DFT results

PET-OMAD-S (machine-learned potential) predicts that tetragonal ordered In₀.₇₅Ga₀.₂₅As₀.₅Sb₀.₅ (P-4m2) ((001)-plane biaxial strain: +0.75%) has a V/N of 30 Å³ per atom.
Measurements on VN (rocksalt, Fm-3m) find a density of 6.04 g/cm³ (X-ray density). GGA-PBE gives tetragonal VN (P4/nmm) an a-axis lattice constant of 2.877 angstrom, a c-axis length of 4.232 angstrom, a mass per unit volume of 6.158 g cm⁻³, an average nearest-neighbor distance of 2.044 angstrom, a distance from nitrogen to the closest atom in its first coordination shell of 2.044 angstrom and a distance from nitrogen to the furthest atom in its first coordination sphere of 2.177 angstrom.
In the lab, NaO (P-62m) shows a highest zone-centre phonon of 793 cm⁻¹ (powder, Raman spectroscopy). DFT-LDA gives NaO (P42/mmc) (remark: doubtful: the k-mesh, or the interpolation on it, may be too coarse; without LO-TO splitting) an ω_max(Γ) of 424 1/cm.
As measured, unstrained NiMnO3 (R-3) has an ordered moment of 2.2 μB (for Mn, neutron diffraction). PBE+rVV10L+U predicts that ilmenite-type NiMnO₃ (R-3) ((0001)-plane biaxial strain: -0.8%) has a largest on-site spin moment of 2.972 μ_B.
HSE06@PBE predicts that trigonal ordered W₀.₂₅Mo₀.₇₅Se₀.₂₅Te₁.₇₅ (P3m1) has a theoretical Eg of 1.0 eV.
DFT-LDA gives Li2H (P-3m1) (remark: without LO-TO splitting) an ω_max(Γ) of 763 1/cm.
DFT-LDA predicts that trigonal NbYBe₂Si₂ (P-3m1) ((0001)-plane biaxial strain: +1%) has a N(E) within ~0.2 eV of EF of 0.211 states/eV per atom.
GFN1-xTB (tight binding) gives orthorhombic Si₃C₂ (Imm2) (pressurized to 10 GPa) a N(E) within ~0.2 eV of EF of 0.251 states/eV per atom.
RPBE predicts that orthorhombic VCoO₄ (Cmmm) (ε_biax = +1% in the (010) plane, all other strains zero) has a N(E) within ~0.2 eV of EF of 0.505 states/eV per atom.
In experiments on SrHfO3 (Pnma), the formation enthalpy is -426.26 kcal/mol (298 K). SevenNet-0+D3(BJ) (machine-learned potential) predicts that tetragonal SrHfO3 (I4/mcm) has a heat of formation of -3.5 eV atom⁻¹.
As measured, GeTe (Fm-3m) has a volume of 27.27 Å³/atom (diffraction). r²SCAN gives α-GeTe a V/N of 28 Å³ per atom.
GGA-PBE predicts that rhombohedral In₄AuCo (R-3m) ((10-10)-plane biaxial strain: +1.2%) has a strain along the (10-10) plane normal of -1.127 %.
PBE+U gives monoclinic Ni₃NaCs₂F₁₂ (C2/m) a V/N of 16 Å³ per atom.
Measurements on TlCl (Pm-3m) find a volume of 29.68 Å³/atom (diffraction). PBE+SOC gives CsCl-type TlCl a V/N of 29 Å³ per atom.
revPBE gives hcp Rh (+0.5% strain applied along the [0001] axis) (remark: doubtful) a ⟨vF⟩ of 3.679 10⁵ m/s.
GGA-PBE gives a 2D sheet of PbSe an electron affinity of 3.2 eV.